tetragonal ScFe5Sn2C2 [I4/mmm, No. 139] by PBE (remark: not the ground state) -> net spin moment 0.90 μB per atom
tetragonal MnFePtNi5 [P4/mmm, No. 123], under biaxial strain of -3% in the (100) plane by PBEsol -> c lattice constant 6.890 Å, theoretical density 11.20 g/cc, average nearest-neighbour interatomic distance 2.430 Å, shortest center-to-vertex distance in the Mn coordination polyhedron 2.423 Å, maximum distance from Mn to its first-shell neighbors 2.542 Å, lattice strain perpendicular to the (100) planes 3.348 %
rutile HfO2 by PBE0@PBE -> calculated band gap 6.44 eV [experiment: HfO2 (monoclinic, P21/c): band gap = 5.7 eV]
LiCuS2 [Pnnm] by r2SCAN -> calculated minimum direct energy gap 1.057 eV
AlNbO4 [P-4m2] by MACE-MPA-0 (machine-learned potential) -> atomic volume 10.2 Å3/atom
monoclinic Cd2CoGeO5 [P2_1, No. 4] by r2SCAN -> highest spin magnetic moment among all atomic sites 2.690 μ_B
Pt3TeSe5 [P3m1], +1.6% biaxial strain in the (0001) plane by rev-vdW-DF2 -> atomic volume 21.4 Å3/atom
TiSiO4 [Cmmm], +2% uniaxial strain along [001], other dimensions held by TASK -> calculated minimum direct energy gap 1.913 eV
cubic ScFe2 [Fd-3m, No. 227] by PBE -> net spin moment 0.90 μB per atom [experiment: ScFe2 (P63/mmc): net moment = 0.967 μB/atom (at 4.2 K, by magnetometry)]
NbMnFe4 [P63mc] by SevenNet-0 (machine-learned potential) (remark: without LO-TO splitting) -> highest Γ-point phonon frequency 343 cm^-1
tetragonal NaSb2NbO6 [P4mm, No. 99], P = 1 GPa by PBE+D3(BJ) -> lattice constant a 3.841 Å, c lattice constant 9.648 Å, theoretical density 5.312 g/cc, average nearest-neighbour interatomic distance 2.071 Å, maximum distance from Sb to its first-shell neighbors 2.245 Å, relative volume change -1.249 %
hexagonal BaTiO3 [P6_3/mmc, No. 194] by MACE-MPA-0 (machine-learned potential) -> atomic volume 13.6 Å3/atom [experiment: volume = 13.21 Å³/atom (296 K, diffraction)]
orthorhombic NaCaAsO4 [Pnma, No. 62], under biaxial strain of +4.5% in the (001) plane by PBE -> maximum distance from O to its first-shell neighbors 1.735 Å, lattice strain perpendicular to the (001) planes -3.050 %
rhombohedral Mg2Hg3SeTe4 [R3m, No. 160] by HSE03 -> calculated band gap 0.00 eV
rhombohedral Al5P2As3 [R3m, No. 160] by r2SCAN+D3(BJ) (remark: doubtful: it includes the strain energy of another functional's geometry) -> formation energy -0.64 eV/atom
rhombohedral ReSTe [R3m, No. 160] by LDA -> density of states within about 0.2 eV of the Fermi energy 0.736 states/eV per atom, average band velocity magnitude at EF 3.285 10⁵ m/s